{"compound": "orthorhombic TaZn2N3", "space_group": "Cmc2_1", "method": "PET-OMat-S (machine-learned potential)", "formation energy [eV/atom]": -0.56}
{"compound": "YCu3Ge", "space_group": "P4mm", "method": "HSE06", "formation energy [eV/atom]": -0.35}
{"compound": "cubic Ni2FeGe", "space_group": "Fm-3m", "method": "PBEsol", "formation energy [eV/atom]": -0.16, "expt.": "Ni2FeGe (alloy, Pm-3m): formation enthalpy = -103.2 kJ/mol, or -0.2674 eV/atom (high-temperature direct reaction calorimetry)"}
{"compound": "double perovskite TaScBa2O6", "space_group": "Fm-3m", "method": "OFR2", "formation energy [eV/atom]": -3.34}
{"compound": "tetragonal Al2MgGeN4", "space_group": "I-42m", "method": "RPA@r2SCAN", "formation energy [eV/atom]": -1.13}
{"compound": "rhombohedral trinickel disulphide", "method": "r2SCAN-L", "formation energy [eV/atom]": -0.43, "expt.": "formation enthalpy = -210 kJ/mol"}
{"compound": "monoclinic TiTaSi4", "space_group": "Cm", "method": "MS2", "remark": "doubtful: it includes the strain energy of another functional's geometry", "formation energy [eV/atom]": 0.03}
{"compound": "Mg4Cu3AgSb4", "space_group": "P-43m", "method": "r2SCAN", "formation energy [eV/atom]": -0.31}
{"compound": "rhombohedral Ga2Ir6Y3Gd", "space_group": "R3m", "method": "PBEsol", "formation energy [eV/atom]": -0.82}
{"compound": "tetragonal Cu4Ca4SbAs3", "space_group": "I4mm", "method": "LDA", "formation energy [eV/atom]": -0.76}
{"compound": "orthorhombic Ba4SeTe3", "space_group": "Cmmm", "method": "LDA", "formation energy [eV/atom]": -1.84}
{"compound": "monoclinic Ga2AlCu3S6", "space_group": "C2/m", "method": "PBEsol", "formation energy [eV/atom]": -0.51}